Calculated properties

Compound & Symmetry & Theory & Volume [Å³ per atom] & lab value \\
\hline
C$_{6}$H$_{16}$N$_{6}$O$_{10}$Zn & C2/c, No. 15 & r2SCAN+rVV10 & 8.8 & - \\
thallium indium chromium chloride Tl$_{3}$In$_{3}$CrCl$_{8}$ & C2/m, No. 12 & r2SCAN+U+rVV10 & 32.6 & - \\
Ce9YO20 & P-1 & r²SCAN & 13.4 & - \\
yttrium chromium sulfide YCr$_{6}$S$_{8}$ & R-3, No. 148 & r²SCAN & 17.9 & - \\
RbYSe$_{2}$O$_{8}$ & P-3m1, No. 164 & r²SCAN & 18.6 & - \\
strontium cerium phosphide SrCe$_{5}$P$_{6}$ & C2/m, No. 12 & r2SCAN+rVV10 & 26.0 & - \\
Ba-Pd-Ga compound Ba$_{2}$Pd$_{3}$Ga$_{5}$ & Ibam, No. 72 & r²SCAN & 21.4 & - \\
C$_{24}$H$_{20}$BRb & I-42m, No. 121 & r2SCAN+rVV10 & 10.5 & volume = 10.89 Å³/atom (153 K, diffraction) \\
Ag6Zn2Al & C2/c & r²SCAN & 16.4 & - \\
Y-Rh-Zn compound Y$_{2}$RhZn$_{2}$ & C2/c, No. 15 & r²SCAN & 20.5 & - \\
sodium promethium terbium telluride Na$_{3}$PmTb$_{2}$Te$_{6}$ & C2/m, No. 12 & r2SCAN+rVV10 & 31.6 & - \\
GdTlP$_{2}$S$_{6}$ & P2$_{1}$, No. 4 & r2SCAN+rVV10 & 23.3 & - \\
Mg5CuZn & P4/mmm & r²SCAN & 19.7 & - \\
Ag-Ga-Sn compound Ag$_{2}$Ga$_{3}$Sn & Cmcm, No. 63 & r²SCAN & 19.3 & - \\
Sr-Ni-Pt-In compound Sr$_{2}$NiPtIn$_{4}$ & Amm2, No. 38 & r²SCAN & 24.1 & - \\
manganese cobalt aluminum boride MnCoAlB$_{2}$ & Amm2, No. 38 & r²SCAN & 9.2 & - \\
PuBa$_{2}$O$_{3}$N & Immm, No. 71 & r²SCAN & 18.1 & - \\
MgIr2Al3 & Cmmm & r²SCAN & 17.6 & - \\
K2AcReN4 & I-4 & r²SCAN & 20.8 & - \\
Yb-Cd compound YbCd$_{2}$ & P6$_{3}$/mmc, No. 194 & r²SCAN & 24.1 & - \\
Ba-Mg-In-Ga compound Ba$_{2}$Mg$_{3}$In$_{4}$Ga & P-4m2, No. 115 & r²SCAN & 28.6 & - \\
sodium titanium oxide Na$_{4}$Ti$_{5}$O$_{12}$ & P-3, No. 147 & r²SCAN & 11.1 & Na4Ti5O12 (P3): volume = 11.15 Å³/atom (295 K, diffraction) \\
potassium barium neptunium oxide K$_{3}$Ba$_{2}$NpO$_{6}$ & C2/m, No. 12 & r2SCAN+U & 19.2 & - \\
Ba-Au-Ga compound BaAu$_{2}$Ga & Pmmn, No. 59 & r²SCAN & 25.7 & - \\